| Compound | Space group | System | Theory | Remark | Result | observed |
|---|---|---|---|---|---|---|
| orthorhombic LuYPd4Ag4 | Amm2 | - | DFT (r2SCAN) | - | B0 118 GPa | - |
| MnTe | P4/nmm | - | r2SCAN+rVV10 | - | net spin moment 0.00 Bohr magnetons per atom | - |
| orthorhombic ordered LiGa1.4Al0.6SnSb | Pmm2 | - | r2SCAN+rVV10 | - | ΔEf -0.23 eV/atom | - |
| rhombohedral GaGeTe3 | R3m | - | r2SCAN+D4 | - | shear elastic modulus 7 GPa; Young's modulus E 18 GPa | - |
| MgZnBr4 | Cmcm | - | DFT (r2SCAN) | - | B0 25 GPa | - |
| ZnGa2GeN4 | I-42m | - | Boltzmann equation in r2SCAN | - | ratio of coherence conductivity κc to total lattice thermal conductivity κL at room temperature (BTE with the r2SCAN functional) 0.22 %; κL,max/κL,min (r2SCAN, 300 K) 1; lowest directional κL at room temperature (r2SCAN) 84.71 W/m-K; r2SCAN average phonon linewidth-to-frequency ratio at room temperature 0.4 %; κl,avg (300 K, phonon BTE, r2SCAN) 86.00 W/m-K | - |
| Pt3Ga7 | Im-3m | - | r2SCAN with the coupling to phonons | - | r2SCAN Sommerfeld coefficient 6.79 mJ/(mol K²) | - |
| monoclinic Nd3MoCr2B12 (11-1) surface | C2/m | - | DFT (r2SCAN) | - | surface energy γ 2.46 J m⁻² | - |
| tetragonal LiThSbO | P4/nmm | - | DFT (r2SCAN) | - | ΔEf -2.18 eV/atom | - |
| Rb2Au3 | Immm | - | DFT (r2SCAN) | - | phonon-limited electrical resistivity at room temperature in the lowest-resistivity direction 11.07 uOhm cm; ratio of the largest to the smallest principal resistivity 6.54; electrical resistivity due to phonon scattering at 77 K, calculated with Ziman's formula and the r2SCAN functional 4.25 uOhm cm; temperature coefficient of the phonon-limited resistivity at room temperature in r2SCAN 0.338 % per K; r2SCAN Drude scattering time τ at room temperature 16.6 fs; r2SCAN plasma frequency 4.02 eV | - |
| trigonal MnIr3Al2 | P-3m1 | - | DFT (r2SCAN) | - | B0 241 GPa | - |
| rhombohedral ordered SnSe0.8S0.2 | R-3m | - | optB86b-vdW | - | calculated band gap Eg 0.00 eV | - |
| NdCrOSe2 | C2/m | - | hybrid DFT (HSE06) | 4f levels left out | calculated band gap Eg 0.25 eV | - |
| tetragonal HgSnAs2 | I-42d | - | r2SCAN+rVV10 | - | net spin moment 0.00 Bohr magnetons per atom | - |
| tetragonal aluminum tantalate | I41md | temperature: 300 | Boltzmann equation in r2SCAN | - | κl,avg (300 K, phonon BTE, r2SCAN) 10.87 W/m-K; 300 K lattice thermal conductivity (LTC) in the lowest-κ direction from r2SCAN Boltzmann transport calculations 10.64 W/m-K; ratio of maximum to minimum directional lattice thermal conductivity at room temperature from the Boltzmann transport equation with the r2SCAN functional 1.03; r2SCAN Boltzmann-equation mean phonon linewidth relative to frequency at room temperature 1.88 %; ratio of coherence conductivity κc to total lattice thermal conductivity κL at room temperature (BTE with the r2SCAN functional) 4.38 % | AlTaO4 (C2/m): thermal conductivity 3.9 W/(m K) (polycrystal, 94.5% dense, 298 K, laser flash with DSC heat capacity) |
| monoclinic Ca3Fe7Si6O24 | C2 | - | r2SCAN+U | - | net spin moment 0.12 Bohr magnetons per atom | - |
| Mg2MnCu3Sb3 | Imm2 | - | DFT (r2SCAN) | - | B0 78 GPa | - |
| cubic Nb12Sn3Bi | Fm-3 | - | DFT (r2SCAN) | - | ΔEf -0.18 eV/atom | - |
| tetragonal HfTaNb2C3N | P4/mmm | - | DFT (r2SCAN) | - | net spin moment 0.00 Bohr magnetons per atom | - |
| tetragonal Ba2PrAsS2 | I4/mmm | - | r2SCAN+rVV10 | 4f moments left out | net spin moment 0.00 Bohr magnetons per atom | - |
| Ni10Ge2AsO16 | R-3m | - | DFT (r2SCAN) | - | calculated density 6.17 g/cc; atomization energy per atom 4.85 eV/atom; total density of states (TDOS) at EF 0.348 per eV per atom | - |
| orthorhombic ZrNb2C3 | Immm | spin-orbit: if heavy | r2SCAN with the coupling to phonons | - | r2SCAN electronic specific heat coefficient γ, including any spin-orbit correction 7.46 mJ/(mol K²) | - |
| monoclinic CsCuZnTiSe4 | P2 | - | HSEsol | - | ε∞ 4.33; min. optical phonon freq. (Γ point) 41 cm^-1; maximum phonon frequency ω_max at Γ (with NAC) 380 cm^-1 | - |
| tetragonal ZnGa2SnN4 | I-4 | - | DD-r2SCANH with spin-orbit coupling | - | calculated band gap Eg 2.20 eV | - |